compound, symmetry, system, theory, remark, result, experiment
Zr2GeSiO8, Cmmm, -, rigid-ion Morse (force field), -, atomic volume 10.8 Å3/atom, -
rhombohedral KNbS3, R3m, -, DFT-LDA, -, atomic volume 22.1 Å3/atom, -
low quartz (SiO2), -, -, GGA-PBE, -, atomic volume 13.3 Å3/atom, volume 12.54 Å³/atom (diffraction)
tetragonal CsKBrI, P4mm, +2% isotropic strain within the (100) plane, HSE06@PBE, -, calculated bandgap 4.94 eV, -
BiVO2Se2, Cmmm, on the lattice of BiTaO2Se2, GGA-PBE, -, D(E) averaged from about 0.2 eV below to about 0.2 eV above E_F 0.689 states/eV per atom; spin polarization P close to the Fermi level 39.19 %; highest spin moment of any atom 0.634 μ_B, -
Mg4CuSe5, I4/mmm, -, GGA-PBE, -, enthalpy of formation -1.00 eV/atom, -
Ge5SiN8, F-43m, +1% uniaxial strain along [001], GGA-PBE, -, atomic volume 10.0 Å3/atom, -
WTaS3Te, P3m1, -, DFT-LDA, -, D(E) averaged from about 0.2 eV below to about 0.2 eV above E_F 0.530 states/eV per atom, -
trigonal HgCdSSe, P3m1, -, Stillinger-Weber (force field), -, G_Hill 27.85 GPa; E_Hill 72.24 GPa; c11 99.75 GPa; c12 42.66 GPa; c13 36.98 GPa; c33 101.1 GPa, -
HfGeSi4O12, C2, -, GGA-PBEsol, -, electron band mass 0.63 m_e, -
Sn2GeSeTe2, P3m1, +1% biaxial strain in the (0001) plane, DFT-LDA, -, strain energy per atom 1.399 meV/atom; average in-plane stress (σ_xx + σ_yy)/2 (tensile > 0) 0.811 GPa, -
wurtzite CuI, P63mc, -, WC, -, calculated bandgap 1.16 eV, "CuI (γ, zincblende, F-43m): band gap 3.12 eV (0 K, direct)"
B2 NiAl, -, "+1.6% equibiaxial strain in (110), other strain components zero", GGA-PBE, -, D(E) averaged from about 0.2 eV below to about 0.2 eV above E_F 0.428 states/eV per atom; mean carrier speed at the Fermi energy 7.188 10⁵ m/s; strain energy per atom 6.989 meV/atom; average in-plane stress (σ_xx + σ_yy)/2 (tensile > 0) 5.515 GPa, -
orthorhombic Cs3LiGe4, Pnma, -, PBE+D3(BJ), doubtful, electron band mass 0.39 m_e, -
orthorhombic Pb4S2SeTe, Cmmm, -, GGA-PBE, -, enthalpy of formation -0.52 eV/atom, -
monoclinic In4BSb5, Cm, -, GGA-PBE, -, atomic volume 32.2 Å3/atom, -